Computed values

Within r2SCAN+rVV10, monoclinic ScMoO4 (space group C2/m, #12) (remark: without LO-TO splitting) is found to have a top zone-centre optical mode of 841 cm⁻¹. trigonal LiScMo2O8 (space group P-3m1, #164) was studied in DFT (r2SCAN) (remark: without LO-TO splitting), where its top zone-centre optical mode equals 1000 cm⁻¹. Within DFT (r2SCAN), Nd2TiN2S2 (space group I4/mmm) (remark: without LO-TO splitting) is found to have a top zone-centre optical mode of 511 cm⁻¹. monoclinic PbTaF7 (space group P2_1/m, #11) was studied in hybrid DFT (HSE06) (remark: without LO-TO splitting), where its top zone-centre optical mode equals 661 cm⁻¹. orthorhombic gallium monoiodide (space group Cmcm, #63) was studied in r2SCAN+rVV10 (remark: without LO-TO splitting), where its top zone-centre optical mode equals 102 cm⁻¹. Within DFT (r2SCAN), orthorhombic strontium stannate (space group Imma, #74) (remark: without LO-TO splitting) is found to have a top zone-centre optical mode of 764 cm⁻¹. orthorhombic Cs2BiCl3F2 (space group Cmcm, #63) was studied in r2SCAN+rVV10 (remark: without LO-TO splitting), where its top zone-centre optical mode equals 389 cm⁻¹. Within DFT (r2SCAN), orthorhombic trisodium phosphate (space group Pnma, #62) (remark: without LO-TO splitting) is found to have a top zone-centre optical mode of 1090 cm⁻¹. In the lab, CdIn2Te4 (I-42m) shows a highest zone-centre phonon of 169 cm⁻¹ (infrared reflectivity). Within r2SCAN+rVV10, defect stannite cadmium indium telluride (remark: without LO-TO splitting) is found to have a top zone-centre optical mode of 180 cm⁻¹. monoclinic hafnium carbodiimide (space group C2/c, #15) was studied in DFT (r2SCAN) (remark: without LO-TO splitting), where its top zone-centre optical mode equals 2147 cm⁻¹. orthorhombic Cs2ZrSeCl4 (space group Immm, #71) was studied in DFT (r2SCAN) (remark: without LO-TO splitting), where its top zone-centre optical mode equals 301 cm⁻¹. Within DFT (LDA), cubic RbAgTa2O6 (space group Fm-3m, #225) (remark: without LO-TO splitting) is found to have a top zone-centre optical mode of 940 cm⁻¹. orthorhombic niobium dioxyfluoride (space group Pmma, #51) was studied in DFT (r2SCAN) (remark: without LO-TO splitting), where its top zone-centre optical mode equals 939 cm⁻¹. Within DFT (r2SCAN), rhombohedral Na2Mg(CO3)2 (space group R-3, #148) (remark: without LO-TO splitting) is found to have a top zone-centre optical mode of 1450 cm⁻¹. Within r2SCAN+rVV10, cubic LiVIrGa (space group F-43m, #216) (remark: without LO-TO splitting) is found to have a top zone-centre optical mode of 454 cm⁻¹. Within DFT (r2SCAN), monoclinic silver hexacyanoiridate (space group C2/m, #12) (remark: without LO-TO splitting) is found to have a top zone-centre optical mode of 2261 cm⁻¹. Measurements on CdAl2S4 (I-4) find a highest zone-centre phonon of 447 cm⁻¹ (at room temperature, by Raman scattering, on a single crystal). Within DFT (r2SCAN), defect chalcopyrite cadmium thioaluminate (space group I-4, #82) (remark: without LO-TO splitting) is found to have a top zone-centre optical mode of 449 cm⁻¹. Within DFT (r2SCAN), Cs2Pb2Si4O11 (space group C2) (remark: without LO-TO splitting) is found to have a top zone-centre optical mode of 1092 cm⁻¹. Within r2SCAN+rVV10, tetragonal Ba3Zr2Te2S5 (space group I4/mmm, #139) (remark: without LO-TO splitting) is found to have a top zone-centre optical mode of 378 cm⁻¹. monoclinic wolframite scandium niobate was studied in DFT-PBEsol (remark: without LO-TO splitting), where its top zone-centre optical mode equals 807 cm⁻¹. Mg2NbN3 (space group Cm) was studied in DFT (r2SCAN) (remark: without LO-TO splitting), where its top zone-centre optical mode equals 708 cm⁻¹. half-Heusler yttrium platinum antimonide was studied in DFT (r2SCAN) (remark: without LO-TO splitting), where its top zone-centre optical mode equals 184 cm⁻¹. double perovskite Cs2AgInF6 (space group Fm-3m, #225) was studied in hybrid DFT (HSE06) (remark: without LO-TO splitting), where its top zone-centre optical mode equals 491 cm⁻¹. tetragonal CaBiO2Br (space group I4mm, #107) was studied in DFT (r2SCAN) (remark: without LO-TO splitting), where its top zone-centre optical mode equals 468 cm⁻¹. rhombohedral CsY(CO3)2 (space group R-3m, #166) was studied in hybrid DFT (HSE06) (remark: without LO-TO splitting), where its top zone-centre optical mode equals 1470 cm⁻¹. CaSc2O4 (space group Pnma) was studied in DFT (r2SCAN) (remark: without LO-TO splitting), where its top zone-centre optical mode equals 692 cm⁻¹. Within DFT (r2SCAN), InF3 (space group R-3c) (remark: without LO-TO splitting) is found to have a top zone-centre optical mode of 597 cm⁻¹. rhombohedral Ca3B2N4 (space group R-3, #148) was studied in DFT (r2SCAN) (remark: without LO-TO splitting), where its top zone-centre optical mode equals 1782 cm⁻¹. rhombohedral Pb3Ta4O13 (space group R3m, #160) was studied in hybrid DFT (HSE06) (remark: without LO-TO splitting), where its top zone-centre optical mode equals 898 cm⁻¹. La2O2Te (space group I4/mmm) was studied in DFT (r2SCAN) (remark: without LO-TO splitting), where its top zone-centre optical mode equals 416 cm⁻¹. Within DFT (r2SCAN), orthorhombic Th2(CN2)N2 (space group Immm, #71) (remark: without LO-TO splitting) is found to have a top zone-centre optical mode of 2070 cm⁻¹. Within DFT (r2SCAN), trigonal Bi2TeS2 (space group P3m1, #156) (remark: without LO-TO splitting) is found to have a top zone-centre optical mode of 241 cm⁻¹.